With HSE06 hybrid DFT, we obtain for Cs3Gd4RbSe8 (space group R-3m) a maximum site-projected spin moment of 6.873 Bohr magnetons.

With r2SCAN+SOC, we obtain for ZrIn2 (space group I41/amd) (remark: doubtful: it includes the strain energy of another functional's geometry) a ΔHf of -0.41 eV per atom. Measurements on ZrIn2 (I41/amd) find a formation enthalpy of -114.6 kJ/mol (298 K, drop solution calorimetry in liquid aluminium).

With DFT (PBEsol), we obtain for the (0 0 1) facet of Bi2LaSb2 (space group Cmcm) (9.5 Å film) a workfunction of 3.93 eV.

Calculations on Si8Ti7V (space group Pmmm) with DFT-LDA yield an electronic density of states near the Fermi level (within about 0.4 eV) of 0.637 states/eV per atom.

With HSE06 hybrid DFT, we obtain for the (1 0 1) facet of rutile O2V (7.2 Å film) (remark: doubtful: the cells may be in different spin or electronic states, so their differences needn't come from the stated change) a maximum site-projected spin moment of 1.247 Bohr magnetons.

Calculations on a silicon-for-carbon substitution (SiC) in C2PS3Y6 (space group C2/m) (1 in 6) with r2SCAN+rVV10 yield an electronic density of states near the Fermi level (within about 0.4 eV) of 0.163 states/eV per atom.

With DFT-LDA, we obtain for a neutral missing sulfur atom (VS) (next to 1 Mo and 2 W) in Mo3S2Se6W (space group Pm) (24-atom cell, from the pure elements) (remark: doubtful: it includes the strain energy of another functional's geometry) a formation enthalpy of 4.19 eV.

With DFT-LDA, we obtain for ordered Ta0.5Nb0.5W (space group P4/mmm) a computed band gap Eg of 0.00 eV.

Calculations on a zirconium-for-scandium substitution (ZrSc) (site 3 of 4) in ordered Sc0.625In0.375N (space group P2/m) (1 in 10) with HSE06 hybrid DFT yield a computed largest spacing between adjacent energy levels near the Fermi level of 2.021 eV and a computed E_gap (HOMO-LUMO) of 0.000 eV.

Calculations on AgB2BaS6Sr (space group Cm) with r2SCAN meta-GGA yield a ΔHf of -1.18 eV per atom.

With r2SCAN meta-GGA, we obtain for a neutral Cd vacancy in CdZn2Se2Te (space group P3m1) (24-atom cell) an average outward relaxation of the first-neighbor shell around the defect of -0.223 Å and a maximum host-atom displacement of 0.236 Å.

With DFT (PBEsol), we obtain for a cobalt-for-nickel substitution (CoNi) (6-fold site) in AgAl3Ni2 (space group P3m1) (1 in 8) a substitutional energy of 0.29 eV.

Calculations on Au substituting for Zn in MgZnSi2P4 (space group I-4) (1 in 5) with MVS yield a computed largest spacing between adjacent energy levels near the Fermi level of 1.140 eV and a computed E_gap (HOMO-LUMO) of 0.080 eV.

Calculations on neutral interstitial hydrogen (H_i) in Pt3Ti4 (space group R-3) (28-atom cell, Ti-rich) with SevenNet-l3i5 (machine-learned potential) yield a formation enthalpy of -0.26 eV.

Calculations on BaMgBiF (space group P4/nmm) with HSE06 hybrid DFT yield a ΔHf of -2.02 eV per atom.

Calculations on SSb2Te2 (space group R-3m) with r2SCAN+rVV10 yield a computed direct band gap of 0.244 eV.